compound  space group  case  theory  result  experiment
HgPPd₅  #123  -  DFT (r2SCAN)  formation enthalpy -0.41 eV atom⁻¹  -
N₃₉Nd₄Ti₂₆  #12  -  DFT (r2SCAN)  V/N 12.2 Å³ per atom  -
KSrCa3Co8GaGe7  I4mm  -  r²SCAN+rVV10  density 5.53 g/cm3; energy above the convex hull of competing phases 77 meV per atom; cohesive energy 4.17 eV atom⁻¹; density of states at the Fermi energy 0.43 per eV per atom  -
InTe  #166  -  r²SCAN+rVV10  V/N 35.9 Å³ per atom  InTe (Fm-3m): volume = 29.22 Å³/atom (diffraction)
Tl4V2O7  P-3m1  -  DFT (r2SCAN)  G-modulus 14 GPa; elastic modulus 38 GPa  -
Y4Te5  I4/m  -  DFT (r2SCAN)  net magnetization 0.00 μB/atom  -
Ba₅Nb₃O₁₇Rb₃Ti  #1  -  DFT (r2SCAN)  formation enthalpy -2.86 eV atom⁻¹  -
ScFe3Si2  P6/mmm  (10-11) surface  DFT (r2SCAN)  electron work function 4.39 eV  -
HfMnSi  #62  -  DFT (r2SCAN)  formation enthalpy -0.72 eV atom⁻¹  -
PbS3  P-421m  -  rev-vdW-DF2  formation enthalpy -0.23 eV atom⁻¹  -
As₂CaNi  #63  (1 3 1) slab, spin-paired calculation  DFT (r2SCAN)  electron work function 4.05 eV  -
Sc2TeS  R3m  -  r²SCAN+rVV10  V/N 20.9 Å³ per atom  -